Task: estimate the LDA result for monoclinic Cd3PbS2Te2 (space group Pm).
Answer: computed band gap E_g 0.20 eV

Task: estimate the rVV10 result for tetragonal YPdAl5 (space group P4/mmm) (under uniaxial strain of -0.5% in the [100] direction).
Answer: electronic DOS in a window of about ±0.2 eV centered on the Fermi energy 0.321 states/eV per atom, total energy per atom referenced to zero strain 0.236 meV/atom and uniaxial stress (tension positive) -0.788 GPa

Experiment gives unstrained YCu (Pm-3m) a bulk modulus of 70.1 GPa (single crystal, from measured single-crystal elastic constants).
Q: What does PBEsol give for orthorhombic YCu (space group Cmcm) (cell parameters taken from YAu)?
A: The B_0 is 43 GPa.

Task: estimate the r2SCAN result for rhombohedral ordered Cd0.25Zn0.75Se0.5Te0.5 (space group R3m).
Answer: computed E_g (direct) 1.053 eV

Q: What does LDA give for rhombohedral InTaF6 (space group R-3) (remark: doubtful)?
A: The reciprocal of the direction-averaged inverse hole effective mass is 1.173 m_e.

Q: What does HSE06 give for monoclinic ZnN6 (space group C2)?
A: The computed E_g (direct) is 5.206 eV and the reciprocal of the direction-averaged inverse hole effective mass is 1.863 m_e.

Task: estimate the PET-OMat-S (machine-learned potential) result for trigonal W2CoNi2Si4 (space group P3m1).
Answer: elastic stiffness coefficient c44 87.27 GPa, polycrystalline Poisson's ratio ν (Hill average) 0.366, polycrystalline longitudinal sound velocity 5.356 km/s, v_t (polycrystal) 2.460 km/s and θ_D from the mean sound velocity 341.1 K

Task: estimate the LDA result for orthorhombic VFeCoAu (space group Pmmm) (remark: doubtful: it includes the strain energy of another functional's geometry).
Answer: ΔE_f -0.03 eV per atom